DFT results

formula; space group; case; experiment; method; remark; result
MoWSrBaO8; No. 82; -; -; DFT-PBEsol; -; lowest zone-centre optic mode frequency (negative when imaginary) 72.48 1/cm
AlCuMn; No. 129; -; -; SCAN; -; calculated E_gap 0.00 eV
tetragonal NbKO3; -; -; volume = 12.98 Å³/atom (diffraction); DFT-r2SCAN; -; atomic volume 13.0 A^3/atom
BiAsO4; I41/a; -; volume = 12.58 Å³/atom (diffraction); DFT-PBEsol; -; atomic volume 12.7 A^3/atom
AlInS3; No. 155; -; -; TASK; -; calculated E_gap 2.70 eV
Ca3ZnO4; Cmmm; -; -; DFT-r2SCAN; -; electron band mass 0.36 m₀
TaRbOI3Br; No. 1; -; -; rVV10; -; ΔEf -1.63 eV per atom
CuLaAl; No. 129; -; -; DFT-r2SCAN; -; ΔEf -0.36 eV per atom
CuNiGe; No. 38; -; -; SevenNet-l3i5 (machine-learned potential); -; atomic volume 14.3 A^3/atom
WMo3O12; No. 1; +3% biaxial strain in the (001) plane; -; vdW-DF2; -; "strain energy per atom 2.794 meV per atom; direction-averaged in-plane stress σip (positive for tension) 0.673 GPa"
Ca3Zn2Ga; P4/mmm; -; -; PET-OMAD-S (machine-learned potential); -; bulk modulus B 38 GPa
ZnCd2Mg2S5; No. 119; -; -; PET-MAD-S 1.6 (machine-learned potential); -; "elastic stiffness c44 29.01 GPa; Voigt-Reuss-Hill Poisson ratio ν_VRH 0.352; longitudinal wave speed cL in a polycrystal 4.976 km s⁻¹; polycrystalline shear wave velocity 2.380 km s⁻¹; Debye temperature from elastic wave velocities 280.0 K"
Cu2YLaSi2; No. 164; -; -; DFT-PBEsol; without LO-TO splitting; highest phonon wavenumber at q = 0 (without LO–TO splitting) 319 1/cm
AgAlTe2; R-3m; on the lattice of InAlTe2; -; DFT-PBEsol; -; "(ρλ)_ab 24.70 10⁻¹⁶ Ω m²; ρλ along the c-axis 33.41 10⁻¹⁶ Ω m²"
Mg4SSeTe2; No. 8; -; -; HSEsol; -; "calculated smallest valence-to-conduction band gap at the same k-point 2.406 eV; Voigt–Reuss–Hill shear modulus 15.30 GPa; modulus of elasticity (Hill average) 41.22 GPa; Voigt-Reuss-Hill Poisson ratio ν_VRH 0.347; longitudinal wave speed cL in a polycrystal 4.381 km s⁻¹; polycrystalline shear wave velocity 2.120 km s⁻¹"
Ir4Al3Sc; No. 229; -; -; DFT-PBEsol; -; "longitudinal wave speed cL in a polycrystal 5.375 km s⁻¹; polycrystalline shear wave velocity 2.942 km s⁻¹; Debye temperature from elastic wave velocities 404.8 K"